GGA-PBEsol predicts that AgLiK₂Rb₂As₂ (P1̄) has a mean distance from Ag to its 2 nearest neighbours of 2.509 Å.
HSE predicts that the neutral V_Hf defect in AlPtHf (P6̄2c) (36 atoms/cell) has a density of states within about 0.4 eV of the Fermi level of 0.350 states/eV per atom.
r²SCAN+D3(BJ) gives a 2D sheet of titanium monofluoride (R3̄m) (layer count 1) a density of states within about 0.2 eV of the Fermi level of 0.326 states/eV per atom.
MACE-MPA-0 (machine-learned potential) gives the Ir_Co defect (site 2 of 2) in Al₄Co₃Fe (P4/mmm) (1 of 12 replaced) a substitution energy of -0.6 eV.
GGA-PBEsol gives the neutral Hf_Co defect in InPtCoHf (R3m) (32-atom supercell, referenced to the pure elements) a formation energy of 1.5 eV.
r²SCAN+rVV10 predicts that the Se_Cl defect in Ga₄La₃Cl (I4/mcm) (1 of 4 replaced) has a substitution energy of -0.1 eV.
GGA-PBEsol gives Tl₂KBr₃ (Immm) a bulk modulus of 19 GPa.
CAM-B3LYP predicts that alpha-cadmium diphosphide has a computed widest gap near the Fermi level of 4.920 eV and a computed gap between filled and empty levels of 4.920 eV. In the lab, CdP2 (P43212) shows a band gap of 2.06 eV (single crystal, 300 K).
HSE12s predicts that the (010) surface of Y5HfN6 (C2/m) (10.1 Å film) has a density of states within about 0.2 eV of the Fermi level of 0.233 states/eV per atom.
GGA-PBEsol predicts that the (010) facet of Co₂Ge₃ (C2/c) (film 4.9 angstroms in thickness) has a computed band gap of 0.0 eV.
HSE predicts that AuNbSe₂ (P6₃/mmc) (remark: doubtful: it includes the strain energy of another functional's geometry) has a formation energy of -0.7 eV/atom.
r²SCAN+rVV10 gives the (11-20) surface of HgZn3S4 (P3m1) (7.7 Å film) an electron affinity of 4.1 eV.
HSE03 gives the (010) surface of Sn2Se3 (Pnma) (8.0 Å film) (remark: doubtful: the cells may differ in a second way, such as a distortion that only some of them made, so their differences needn't come from the stated change) a computed band gap of 2.2 eV.
PBEsol+DMFT gives Cr substituting for Al in τ-MnAl (P4/mmm) (1 in 16) a largest lasting moment of a d shell in the paramagnet of 2.541 μB and a largest instantaneous moment of a d shell of 2.964 μB.
GGA-PBEsol predicts that the (001) surface of TaW2 (C2/m) (12.1 Å film) has a surface energy of 3.7 J/m2.
WC predicts that beta-magnesium silver antimonide has a density of states within about 0.4 eV of the Fermi level of 0.175 states/eV per atom.
HISS+SOC gives a sheet of WMoSeTe3 (remark: doubtful) an ionization energy of 5.2 eV.
HSE predicts that the (110) facet of Ru₂MnAs (Fm3̄m) (film 6.3 angstroms in thickness) has a computed band gap of 0.0 eV.
PET-MAD-S 1.6+D3(BJ) (machine-learned potential) gives ZnNaRbS₂ (C2/c) a volume of 25 Å³/atom.
AM05 predicts that AgCo₂S₄ (I4₁/amd) has a density of states within about 0.4 eV of the Fermi level of 0.531 states/eV per atom.
r²SCAN gives the Ta_Ba defect in EuGe2-type barium disilicide (doped with 5.56% tantalum) a mean distance from the doped site to its 6 nearest neighbours of 2.685 Å and a change in volume per atom of -1.788 %.
MACE-MPA-0 (machine-learned potential) predicts that the (100) facet of In₂Ag₂AuPd₂ (C2/m) (film 4.6 angstroms in thickness) has a surface energy of 0.8 J/m2.
BLYP predicts that NbAu2 (P6/mmm) has a density of states within about 0.2 eV of the Fermi level of 0.323 states/eV per atom and a mean Fermi velocity of 5.924 10⁵ m/s.
GAM gives Au₁₈Pt₂Pd₁₃ (P1) (middle dopant–dopant configuration) (remark: doubtful: it includes the strain energy of another functional's geometry) an interaction energy of the pair (negative for attraction) of 0.144 eV.
GGA-PBEsol predicts that the (101̄0) facet of CuGe (P6₃/mmc) (film 13.1 angstroms in thickness) has a surface energy of 1.1 J/m2.
GGA-PBEsol predicts that the Ni_Pd defect (site 4 of 7) in Pd₇Pt₅ (Cm) (1 of 21 replaced) has a substitution energy of 0.1 eV.
r²SCAN gives the Mg_V defect (site 1 of 3) in V₃TiO₆ (R3m) (1 of 9 replaced) (remark: doubtful: the cells may be in different spin or electronic states, so their differences needn't come from the stated change) a substitution energy of -0.9 eV.
r²SCAN gives Cd substituting for In in InVSe2 (P-6m2) (1 in 9) a density of states within about 0.4 eV of the Fermi level of 0.548 states/eV per atom.
HSE predicts that the (101) surface of ScTa4Fe5 (P4/mmm) (8.9 Å film) (remark: doubtful) has a work function of 3.9 eV.
GGA-PBEsol predicts that Cu₅Ag (Amm2) has a lowest optical phonon at the zone centre (negative if imaginary) of 78.17 cm⁻¹.
r²SCAN-L predicts that In2SiS2Se (P-1) (remark: doubtful) has a mean electron effective mass of 0.44 m_e.
DFT-LDA predicts that Ga substituting for Al (4-fold site) in ScNiAl4 (P21/m) (1 in 16) has a density of states within about 0.4 eV of the Fermi level of 0.336 states/eV per atom.